antifluorite Li2Te (Fm-3m) by the relaxation of a second structure type (r2SCAN) => calculated Eg^KS(rutile phase) − Eg^KS(initial phase) -0.36 eV, ΔV/V_initial (initial phase → rutile phase) 18.3 %
magnesium manganese tin oxide (MgMn₂SnO₆) (No. 146) by r2SCAN+U => mass density 5.35 g/cm3, signed distance to the hull of all other phases (positive above) 53 meV per atom
LiNbO2 (P63/mmc) by r2SCAN+rVV10 => volume 9.4 A^3/atom; vs measured: volume 9.66 Å³/atom (diffraction)
calcium hafnium oxide (Ca₄Hf₄O₁₁) (No. 6) by HSE => calculated band gap 1.52 eV
hafnium nickel hydride (HfNiH₃) (No. 63) by r²SCAN => formation energy per atom -0.43 eV per atom
barium strontium bromide (BaSr₂Br₆) (No. 162) by AFQMC on cohesion (against r2SCAN) => AFQMC correction to the cohesive energy 0.03 eV per atom
barium tin sulfide (BaSn₃S₄) (No. 6) by r²SCAN => elastic shear modulus 21 GPa, Young's modulus E 53 GPa
intermetallic CoZn₃ (No. 194) by r²SCAN => formation energy per atom -0.01 eV per atom